Computed values

Compound; Space group; Case; Method; Remark; Result; measured
ScIn2N3; No. 156; -; PW91; -; theoretical band-gap energy 0.77 eV; -
MnS; No. 36; +4.5% shear, axes [100] and [010]; GGA-PBEsol; -; "highest spin moment of any atom 3.876 μ_B; elastic strain energy 1.492 meV/atom; shear stress τ 0.552 GPa"; unstrained MnS (α, Fm-3m): ordered moment 5 μB (for Mn, 4.2 K)
FeBiBr; No. 31; using the FeBiI cell parameters; r²SCAN; -; theoretical band-gap energy 0.00 eV; -
HfSSe; No. 156; (0001) biaxial strain, ε = -2.4%; PBE+D3(BJ); -; "a-axis lattice constant 3.572 Å; c-axis lattice parameter 5.964 Å; density 7.295 g/cm^3; mean nearest-neighbor separation 2.566 Å; d_min(S–first shell) 2.522 Å; longest center-to-vertex distance in the S coordination polyhedron 2.522 Å"; -
Fe2Pt3Ni3; No. 99; +2% strain applied along the [001] axis; GGA-PBEsol; doubtful; volume 12.5 Å³ per atom; -
α-LiBO2; -; (001) biaxial strain, ε = -0.5%; GGA-PBEsol; -; "elastic strain energy 0.206 meV/atom; average in-plane stress (tensile positive) -0.818 GPa"; -
MgZn4CdTe6; C2; -; GGA-PBEsol; -; volume 29.8 Å³ per atom; -
IrCu; No. 187; +2.25% biaxial strain in (0001), no Poisson relaxation; PET-OMat-S (machine-learned potential); -; lowest ω_opt(Γ) (< 0 if imaginary) 91.08 cm-1; -
cubic ScPb2TaO6; No. 225; -; GGA-PBE; -; theoretical band-gap energy 2.62 eV; -
rutile SnO2; P42/mnm; -; LAK; -; lowest ω_opt(Γ) (< 0 if imaginary) 128.4 cm-1; -
NaV2TiF11; No. 12; -; PBE+U; -; "a-axis lattice constant 8.838 Å; unit-cell parameter b 6.872 Å; c-axis lattice parameter 7.269 Å; interaxial angle β in the conventional cell 114.5 deg"; -
MgTe; No. 225; -; GW (G0W0 from PBEsol); -; theoretical lowest direct bandgap 3.197 eV; MgTe (zincblende, F-43m): band gap 3.4 eV (direct, low temperature)
ScInGa2O6; No. 146; R3 ordered phase, 100% dissimilar pairs; GGA-PBE; doubtful: it includes the strain energy of another functional's geometry; energy per atom referenced to the R3-ordered phase with 25% unlike pairs 2.848 meV/atom; -
ordered Zr0.5Ti0.5S1.5Se0.5; No. 156; +1% strain applied along the [11-20] axis; r2SCAN+D3(BJ); -; "a-axis lattice constant 3.580 Å; c-axis lattice parameter 11.64 Å; density 4.016 g/cm^3; mean nearest-neighbor separation 2.513 Å; d_min(S–first shell) 2.454 Å; longest center-to-vertex distance in the S coordination polyhedron 2.533 Å"; -
Co3Ni3Cd2C2; Pmmm; -; r²SCAN; -; D(E) averaged from about 0.2 eV below to about 0.2 eV above EF 0.628 states/eV per atom; -
θ-Ni2Si; No. 194; -; revPBE; -; D(E) averaged from about 0.2 eV below to about 0.2 eV above EF 0.542 states/eV per atom; -
GeS; No. 63; -; DFT-LDA; -; volume 18.4 Å³ per atom; GeS (Pnma): volume 20.54 Å³/atom (diffraction)
body-centered cubic Co; -; -; GGA-PBE; -; volume 11.1 Å³ per atom; Co (Fm-3m): volume 11.13 Å³/atom (diffraction)
AgNO2; No. 44; -1.2% strain applied along the [100] axis; r2SCAN+D3(BJ); -; "a-axis lattice constant 3.164 Å; unit-cell parameter b 6.395 Å; c-axis lattice parameter 5.119 Å; density 4.934 g/cm^3; mean nearest-neighbor separation 1.502 Å; average Poisson strain 0.280 %"; "AgNO2 (Imm2): a = 3.528, b = 6.172, c = 5.181 Å (diffraction, on the paper's own axes); unstrained AgNO2 (Imm2): density 4.45 g/cm³ (293 K)"
MgCdZn4O6; No. 156; -; MACE-MPA-0 (machine-learned potential); without LO-TO splitting; maximum zone-center phonon frequency (no LO-TO splitting) 557 cm-1; -
CsCl-type RhIn; Pm-3m; -; GGA-PBE; -; volume 17.0 Å³ per atom; volume 16.32 Å³/atom (diffraction)
TiTaC2; No. 123; +1% strain applied along the [100] axis; MACE-MPA-0 (machine-learned potential); without LO-TO splitting; maximum zone-center phonon frequency (no LO-TO splitting) 587 cm-1; -
PbGe3Se4; No. 6; (001) biaxial strain, ε = +1.5%; r2SCAN+rVV10; -; "a-axis lattice constant 4.599 Å; unit-cell parameter b 3.976 Å; c-axis lattice parameter 11.13 Å; density 6.043 g/cm^3; mean nearest-neighbor separation 2.591 Å; d_min(Pb–first shell) 2.869 Å"; -
Sc2AlN3; No. 164; -; GGA-PBE; -; "VRH shear modulus G 143.9 GPa; polycrystalline Young's modulus (Hill) 351.9 GPa; C11 423.8 GPa; C12 120.3 GPa; C13 87.40 GPa"; -